DFT results

- intermetallic OsGa$_3$ (P4$_2$/mnm, #136): r2SCAN B$_0$ 136 GPa
- ScZr4N (C2/c): r2SCAN B$_0$ 104 GPa
- strontium tin oxide Sr$_9$Sn$_3$O$_2$ (P-3m1, #164): r2SCAN B$_0$ 38 GPa
- alpha-ThSi2-type lanthanum disilicide: r2SCAN B$_0$ 82 GPa
- lithium copper oxide LiCuO (I4/mmm, #139): r2SCAN B$_0$ 80 GPa
- Sr$_2$SnO$_4$ (strontium orthostannate) (P4$_2$/ncm, #138): r2SCAN B$_0$ 123 GPa [measured: Sr2SnO4 (I4/mmm): bulk modulus = 122 GPa (powder, synchrotron XRD in a diamond anvil cell)]
- Gd$_2$H$_4$S (R-3m, #166): r2SCAN B$_0$ 88 GPa
- Sc$_2$SiO$_5$ (scandium oxyorthosilicate) (P2$_1$/c, #14): r2SCAN B$_0$ 125 GPa
- intermetallic GdCu$_4$Ga (Cmmm, #65): r2SCAN B$_0$ 118 GPa
- magnesium platinum oxide MgPtO$_3$ (R3c, #161): r2SCAN B$_0$ 201 GPa
- Y2ScTe4 (C2/m): r2SCAN B$_0$ 42 GPa
- Hf3CAs (Cmcm): r2SCAN B$_0$ 171 GPa
- magnesium zinc tin oxide MgZnSnO$_4$ (P4$_1$22, #91): r²SCAN+rVV10 B$_0$ 160 GPa
- intermetallic ScTiRu$_2$ (Fm-3m, #225): r2SCAN B$_0$ 191 GPa
- silver nickel cobalt oxide AgNiCo$_3$O$_8$ (C2/m, #12): r²SCAN+U B$_0$ 95 GPa
- MgCdS2 (Pmn21): r²SCAN+rVV10 B$_0$ 62 GPa
- silver magnesium gallium selenide AgMg$_2$GaSe$_4$ (Pmn2$_1$, #31): r2SCAN B$_0$ 53 GPa
- Hf2ZrAlN (Cmcm): r2SCAN B$_0$ 158 GPa
- MnCo5 (P-3m1): r2SCAN B$_0$ 188 GPa
- intermetallic Ca$_2$RhZn$_6$ (P-3m1, #164): r2SCAN B$_0$ 71 GPa
- thortveitite-type indium germanate: r2SCAN B$_0$ 150 GPa
- BiNi2InO6 (R3): r2SCAN B$_0$ 164 GPa
- Hf$_4$CN (P-3m1, #164): r2SCAN B$_0$ 159 GPa
- BaTe$_2$ (barium ditelluride) (I4/mcm, #140): r2SCAN B$_0$ 31 GPa
- barium silver oxide Ba$_4$Ag$_2$O$_7$ (P2$_1$/c, #14): r²SCAN+U B$_0$ 83 GPa
- RhGe (Pnma): r2SCAN B$_0$ 169 GPa
- ordered Mg$_{0.75}$Zn$_{0.25}$Se (I-42m, #121): r2SCAN B$_0$ 53 GPa
- intermetallic Ni$_2$NbGa (P6$_3$/mmc, #194): r2SCAN B$_0$ 201 GPa
- Sr2CaMoO6 (P21/c): r2SCAN B$_0$ 126 GPa
- MoSi2-type Ti2Pd (I4/mmm): r²SCAN+rVV10 B$_0$ 157 GPa
- Na2GeS3 (P21/c): r2SCAN B$_0$ 21 GPa
- copper zinc germanide Cu$_5$Zn$_2$Ge (Pm, #6): r2SCAN B$_0$ 136 GPa